r²SCAN gives Pb2ZrTiO6 [No. 123] (pressurized to 12 GPa) a volume of 12.6 Å³/atom. PBEsol gives rhombohedral BiAlO3 [R3c] (started as R3c) a volume of 11.0 Å³/atom. EAM (force field) gives Co2Ag3Cu11 [P3m1] (-2.4% uniaxial strain along [0001]) a volume of 12.9 Å³/atom. LDA predicts that In3GaN3As [No. 6] (under uniaxial strain of -3.6% in the [100] direction) has a volume of 16.5 Å³/atom. r²SCAN predicts that KTaO3 [Pm-3m] (+1.6% biaxial strain in the (111) plane) has a volume of 13.0 Å³/atom. In the lab, unstrained KTaO3 (Pm-3m) shows a volume of 12.69 Å³/atom (298 K, diffraction). MACE-MPA-0 (machine-learned potential) gives KYS2 [No. 166] (under uniaxial strain of -1.5% in the [1-100] direction) a volume of 26.1 Å³/atom. Experiment gives unstrained KYS2 (R-3m) a volume of 25.54 Å³/atom (293 K, diffraction). SevenNet-0 (machine-learned potential) gives Pr2O3 [No. 164] (under uniaxial strain of +1% in the [0001] direction) a volume of 16.2 Å³/atom. Measurements on unstrained Pr2O3 (P321) find a volume of 15.40 Å³/atom (diffraction). PBE+D3(BJ) predicts that WMo3S4Se4 [No. 6] (ε_biax = -3% in the (001) plane) has a volume of 17.7 Å³/atom.